Simulation summary

[PET-OMat-S (machine-learned potential)] Mg4In8SbAs3 (Cm): bulk elastic modulus = 31 GPa
[EAM (force field)] Al4NiAg3 (R-3m) (remark: doubtful: it relaxed to a cell whose proportions differ from the given one's by over 8%): bulk elastic modulus = 122 GPa
[DFT (PBEsol)] Ga3Al3AsP5 (Cm): bulk elastic modulus = 83 GPa
[PET-OMAD-S (machine-learned potential)] zinc-blende CdSe: bulk elastic modulus = 51 GPa [measured: CdSe (wurtzite, P63mc): bulk modulus = 53 GPa]
[DFT (PBE)] YAgIn (I4mm): bulk elastic modulus = 62 GPa
[PET-OMAD-S (machine-learned potential)] Sr3Zn6As2PSb3 (P31m): bulk elastic modulus = 53 GPa
[PET-MAD-S 1.6 (machine-learned potential)] ScIn3N4 (Pm-3m): bulk elastic modulus = 183 GPa
[PET-MAD-S 1.6 (machine-learned potential)] Ti2VC3 (Immm): bulk elastic modulus = 238 GPa
[PBE+D3(BJ)] SnGeS2Se2 (P2/m): bulk elastic modulus = 39 GPa
[PET-MAD-S 1.6+D3(BJ) (machine-learned potential)] Al4As3Sb (R3m): bulk elastic modulus = 65 GPa
[MACE-MPA-0+D3(BJ) (machine-learned potential)] SnSiGe2O8 (P-1): bulk elastic modulus = 257 GPa
[vdW-DF] CsK3I2Br2 (I4/mmm): bulk elastic modulus = 16 GPa
[Stillinger-Weber (force field)] Zn6Te3S2Se (P-4m2): bulk elastic modulus = 84 GPa
[PET-OMat-S (machine-learned potential)] Ge5SnSiC5 (Pm): bulk elastic modulus = 118 GPa
[SevenNet-0 (machine-learned potential)] HfZrN2 (P-3m1): bulk elastic modulus = 270 GPa
[SevenNet-0 (machine-learned potential)] Mn2CoAu (P4/mmm) (remark: not the ground state; doubtful: it relaxed to a cell whose proportions differ from the given one's by over 8%): bulk elastic modulus = 172 GPa